Simulation summary

| Compound | Symmetry | Case | Method | Remark | Result | measured |
|---|---|---|---|---|---|---|
| rhombohedral La4Si2I | R-3m, No. 166 | - | r2SCAN+rVV10 | - | barrier to sliding 6.26 meV/Å²; barrier to sliding, at the harder gap if there are two 6.26 meV/Å² | - |
| triclinic NaErP2S6 | P-1, No. 2 | - | the study of doping limits (r2SCAN, against HSE06's band edges) | - | n-type doping limit below the conduction-band bottom 1.46 eV; p-type doping limit above the valence-band top 0.48 eV | - |
| rhombohedral TiNb3C4 | R-3m, No. 166 | - | r2SCAN meta-GGA | - | volume 11.0 Å³ per atom | - |
| rhombohedral RbInO2 | R-3m, No. 166 | - | r2SCAN+rVV10 | - | bulk modulus 103 GPa | - |
| zircon-type TbAsO4 | - | - | r2SCAN+rVV10 | - | volume 13.1 Å³ per atom | volume = 13.33 Å³/atom (diffraction) |
| Na4CuTeO6 | P2/c | (010) surface | r2SCAN meta-GGA | - | ionization energy 3.42 eV | - |
| orthorhombic Ca2Rh3Ga5 | Ibam, No. 72 | (010) face | r2SCAN meta-GGA | - | surface energy 1.02 J/m² | - |
| orthorhombic Sr3Pd4Sb4 | Immm, No. 71 | - | r2SCAN meta-GGA | - | bulk modulus 74 GPa | - |
| SnSi15F64 | P-43m | - | rev-vdW-DF2 | - | formation energy -3.13 eV per atom | - |
| monoclinic Pb2VO2(SeO3)2Cl | P21, No. 4 | - | r2SCAN meta-GGA | - | depth of the self-trapped hole's level 1.47 eV; hole self-trapping energy 0.63 eV; depth of the level of a hole self-trapped on O 0.00 eV | - |
| tetragonal Gd4Co3Ga16 | P4/mmm, No. 123 | (001) face | r2SCAN meta-GGA | - | surface energy 1.10 J/m² | - |
| scheelite SrWO4 | I41/a, No. 88 | neutral missing W atom (v_W), W-rich regime | r2SCAN meta-GGA | - | formation energy 13.47 eV | - |
| Pd14AgSb | I4/mmm | - | r2SCAN meta-GGA | - | shear modulus 41 GPa; Young's modulus 115 GPa | - |
| rhombohedral ordered In1.5Ga0.5O3 | R-3, No. 148 | - | a fit to the RPA's screening (on r2SCAN's bands) | - | inverse range of the screening 1.41 Å⁻¹ | - |
| monoclinic LiPdAu2O4 | C2/m, No. 12 | neutral missing O atom (v_O), O-rich regime | r2SCAN meta-GGA | - | formation energy 1.45 eV | - |
| cubic Bi12SnO20 | I23, No. 197 | Cr incorporated on the Bi sublattice (Cr_Bi) | the study of a defect (r2SCAN, against HSE06's band edges) | - | defect's formation energy in mid-gap, under the growth that favours it 1.65 eV; defect's formation energy in mid-gap on its cheapest site, under the growth that favours it 1.65 eV | - |
| Li2Co3B2 | Pbam | - | r2SCAN meta-GGA | - | formation energy -0.13 eV per atom | - |
| monoclinic Li3BaGe2 | C2/m, No. 12 | (100) face | r2SCAN meta-GGA | - | adsorption energy of whole CH4 in r2SCAN -0.13 eV | - |
| tetragonal TaPd6Ag | P4/mmm, No. 123 | - | r2SCAN meta-GGA | - | volume 15.4 Å³ per atom | - |
| orthorhombic ordered Mg0.25Zn0.75O | Pmc21, No. 26 | - | HSE06 hybrid DFT | - | calculated band gap 2.98 eV | Mg0.25Zn0.75O (alloy, P63mc): band gap = 3.83 eV (film, optical absorption) |
| tetragonal Th5PSe4 | I4/mmm, No. 139 | face: (1 0 5) | r2SCAN+rVV10 | - | mean surface energy of the equilibrium shape 0.88 J/m²; flatness of the equilibrium shape 1.05; elongation of the equilibrium shape 1; formation energy of a 5 nm particle -1.541 eV per atom; share of the equilibrium shape on {105} 0.0 % | - |
| monoclinic Y2Ir2Si | C2/c, No. 15 | interstitial S (S_i) | r2SCAN meta-GGA | - | binding energy of one added S atom 0.72 eV; volume that one added S atom takes up 18.7 Å³; change of the cell's net moment with one S atom added 0.00 μB | - |
| orthorhombic HgCd2Te2Se | Cmc21, No. 36 | - | HSE06 hybrid DFT | - | calculated least direct gap 1.01 eV | - |
| Sb3AsS6 | Pmc21 | start: r²SCAN | GW (G0W0@r2SCAN) | - | calculated band gap 1.49 eV | - |
| MgZr3 | Pm-3m | (111) surface | r2SCAN meta-GGA | - | surface energy 1.57 J/m² | - |
| orthorhombic perovskite NaTaO3 | Pnma, No. 62 | - | the study of doping limits (r2SCAN, against HSE06's band edges) | - | n-type doping limit below the conduction-band bottom -0.65 eV | - |
| triclinic Na2PbO2 | P-1, No. 2 | - | r2SCAN+rVV10 | - | magnetic moment 0.00 μB per atom | - |
| Bi13O20 | I23 | - | r2SCAN meta-GGA | the magnetic order is undecided | magnetic moment 0.03 μB per atom | - |
| monoclinic Ca4Ni3C4N | C2/m, No. 12 | - | r2SCAN meta-GGA | the magnetic order is undecided | largest atomic moment 0.22 μB; magnetisation 0.00 T; size of the spin polarisation at Fermi level 0.00 %; lead of parallel spins over the best other order -1 meV per magnetic atom | - |
| wadsleyite (Mg2SiO4) | - | interstitial P (P_i) | r2SCAN meta-GGA | with the framework broken | binding energy of one added P atom -7.15 eV | - |
| orthorhombic Sr3InP3 | Pnma, No. 62 | (102) face | r2SCAN meta-GGA | perhaps lowered by a distortion | surface energy 0.67 J/m² | - |
| tetragonal AgCuCdSnSe4 | I-4, No. 82 | (123) face | r2SCAN meta-GGA | - | surface energy 0.42 J/m² | - |